At the DFT-LDA level, anatase-type ZrO2 (biaxial ε∥ = +2.4%, (110) plane) shows a theoretical band gap of 3.83 eV. Measurements on ZrO2 (phase not stated) find a band gap of 5.8 eV (gate oxide). According to DFT (r2SCAN), Al1 Ga1 In4 N6 in Pm, monoclinic (under uniaxial strain of -1% in the [100] direction) has a theoretical band gap of 0.56 eV. According to DFT-LDA, Pb1 Sb1 Ti2 Zr2 in I4mm, tetragonal has a theoretical band gap of 0.00 eV. According to hybrid DFT (HSE06), Na2LaBiSe4 in P2/m has a theoretical band gap of 2.14 eV. According to r2SCAN+SOC, ZrAuAg2 in I-4m2 has a theoretical band gap of 0.00 eV. At the DFT (r2SCAN) level, Al1 As3 Ga3 Sb1 in Pm, monoclinic shows a theoretical band gap of 0.58 eV. At the HSE06+D3(BJ) level, Ag1 Al2 C2 Cl8 Cu1 O2 in P1, triclinic (under uniaxial strain of +1.5% in the [010] direction) shows a theoretical band gap of 5.43 eV. At the GW (G₀W₀@HSE06) level, H2 Hf1 Se1 in R3m, rhombohedral (biaxial ε∥ = -0.75%, (0001) plane) shows a theoretical band gap of 1.45 eV. According to HISS+SOC, S5 Se3 Zr4 in Cm, monoclinic has a theoretical band gap of 1.07 eV. At the hybrid DFT (HSE06) level, Ag1 C2 N3 in Pnma, orthorhombic (under uniaxial strain of -2% in the [001] direction) shows a theoretical band gap of 4.96 eV. At the rev-vdW-DF2 level, 3R-WS2 in R3m (+3% biaxial strain in the (0001) plane) shows a theoretical band gap of 0.57 eV. Experiment gives unstrained WS2 (3R, R3m) an optical gap of 2.07 eV. According to TPSSh, Li1 Na2 S4 Ta1 in P-42m, tetragonal has a theoretical band gap of 4.03 eV. At the PBEsol+DMFT level, Mo1 Pt1 in P4/nmm, tetragonal shows a theoretical band gap of 0.00 eV. At the TPSSh level, Cs2 I4 In1 Na1 in P2/m, monoclinic shows a theoretical band gap of 3.45 eV. At the WC level, Y2Pd2O5 in P42/m shows a theoretical band gap of 1.23 eV. At the DFT-LDA level, N2 Zn2 Zr1 in P-3m1, trigonal shows a theoretical band gap of 0.00 eV. At the hybrid DFT (HSE06) level, H1 Na2 P1 S4 in Cm, monoclinic shows a theoretical band gap of 3.84 eV. According to DFT (r2SCAN), Pb1 Te3 Zn2 in Imm2, orthorhombic (same cell size and shape as HgZn2Te3) has a theoretical band gap of 0.87 eV. According to hybrid DFT (HSE06), RhPtZnIn in Pmmm has a theoretical band gap of 0.00 eV. According to LAK, NiAs-type NbS in P6_3/mmc, hexagonal (+3% biaxial strain parallel to (10-10), zero out-of-plane strain) has a theoretical band gap of 0.00 eV. According to PBEsol0, Hf1 S10 Ti4 in C2/m, monoclinic (biaxial ε∥ = +1.6%, (001) plane) has a theoretical band gap of 1.44 eV. According to DFT-LDA, Cu4 Mg1 Sc1 in F-43m, cubic (under uniaxial strain of -2% in the [111] direction) has a theoretical band gap of 0.00 eV. According to r2SCAN+D3(BJ), Hf1 Se2 in R-3m, rhombohedral (external pressure of 1 GPa) (remark: doubtful: two programs disagree under rev-vdW-DF2) has a theoretical band gap of 0.60 eV. As measured, Hf1 Se2 (P-3m1) at ambient pressure has a band gap of 1.13 eV. At the hybrid DFT (HSE06) level, Al1 In4 Sb5 in I-4, tetragonal shows a theoretical band gap of 0.65 eV. According to DFT (r2SCAN), O7 Si2 Sr1 Zr1 in C2, monoclinic (+2% biaxial strain parallel to (001), zero out-of-plane strain) has a theoretical band gap of 5.00 eV. According to LC-ωPBE, Pt1 Rb2 in Fm-3m, cubic has a theoretical band gap of 6.03 eV. According to r2SCAN+rVV10, CrPdNi4 in F-43m (on the lattice of WPdNi4) has a theoretical band gap of 0.00 eV. At the hybrid DFT (HSE06) level, Y2Fe2CSi2 in C2/m (at 6 GPa) shows a theoretical band gap of 0.00 eV. As measured, Y2Fe2CSi2 (C2/m) at ambient pressure has a band gap of 0 eV (a metal, no gap). According to B3PW91, Hg3 Te5 Zn2 in I-4m2, tetragonal (under uniaxial strain of +1.2% in the [001] direction) has a theoretical band gap of 0.87 eV. According to DFT (PBEsol), Br6 Rb2 Ti1 in I4/m, tetragonal has a theoretical band gap of 1.42 eV. At the hybrid DFT (HSE06) level, MgSc2Ir in P4/mmm (on the lattice of MgSc2Ni) shows a theoretical band gap of 0.00 eV. According to DFT-LDA, Ag1 F3 in R-3c, rhombohedral (remark: doubtful: it relaxed to a cell whose proportions differ from the given one's by over 8%) has a theoretical band gap of 0.00 eV.